Calculated properties

r2SCAN meta-GGA gives a Zr_Al center (site 2 of 3) in Al6Fe (Cmcm) (1 in 24) a lattice constant a of 7.470 Å, a lattice constant b of 6.492 Å, a lattice constant c of 8.639 Å and a change in volume per atom of 1.994 %.
HSE06 hybrid DFT gives a Pb_Ge center (site 1 of 3) in Sn2Ge3S2Se3 (Cm) (1 in 9) (remark: doubtful: it includes the strain energy of another functional's geometry) a substitution energy of -0.83 eV.
r2SCAN meta-GGA predicts that the (11-20) AlCu4Pt3 surface (R3m) (6.8 Å film) has a density of states within about 0.2 eV of the Fermi level of 0.619 states/eV per atom.
HISS predicts that Cu2SnCl6 (R3) has a calculated band gap of 3.00 eV.
BEEF-vdW gives GaIn6As2PSb4 (Cm) (remark: doubtful: it includes the strain energy of another functional's geometry) a formation energy of -0.12 eV/atom.
SCAN+rVV10 predicts that Al8La3Sr (P3m1) has a density of states within about 0.4 eV of the Fermi level of 0.575 states/eV per atom.
HSE06 hybrid DFT gives the (001) Ta2Hf2C3 surface (C2/m) (10.6 Å film) a density of states within about 0.2 eV of the Fermi level of 0.306 states/eV per atom.
DFT-LDA predicts that PbCoIrO6 (P312) has a density of states within about 0.4 eV of the Fermi level of 0.682 states/eV per atom.
Measurements on bulk Ta (Im-3m) find a band gap of 0 eV (a metal, no gap). r2SCAN meta-GGA gives the (001) surface of Ta (Im-3m) (11.5 Å film) a calculated band gap of 0.00 eV.
DFT (PBEsol) predicts that Al2Cu3 (R-3m) has a density of states within about 0.2 eV of the Fermi level of 0.269 states/eV per atom.
AM05 predicts that Co7PdNi2 (P3m1) has a density of states within about 0.4 eV of the Fermi level of 1.017 states/eV per atom, a spin polarisation near the Fermi level of -60.55 % and a largest spin moment on one atom of 1.708 μB.
r²SCAN+SOC gives CdZn11S2Se10 (P1) (middle pair) (remark: doubtful: it includes the strain energy of another functional's geometry) an interaction energy of the pair (negative for attraction) of -0.108 eV.
DFT-LDA gives the (110) In2GeSTe2 surface (I4mm) (5.9 Å film) (remark: doubtful) a density of states within about 0.2 eV of the Fermi level of 0.381 states/eV per atom.
DFT (PBEsol) gives a Hf_V^{×} center in Mn4VHf (F-43m) (24-atom cell) a density of states within about 0.4 eV of the Fermi level of 1.387 states/eV per atom, a spin polarisation near the Fermi level of 8.77 %, a net spin moment of the cell of 7.968 μB and a largest spin moment on one atom of 0.586 μB.
HSE06 hybrid DFT gives the (010) V3Ti surface (Cmcm) (8.6 Å film) a calculated band gap of 0.00 eV.
GW (G0W0 from r²SCAN) predicts that an O_i^{×} center in magnesium metavanadate (C2/m) (27-atom cell) has a calculated widest gap near the Fermi level of 4.362 eV and a calculated gap between filled and empty levels of 4.362 eV.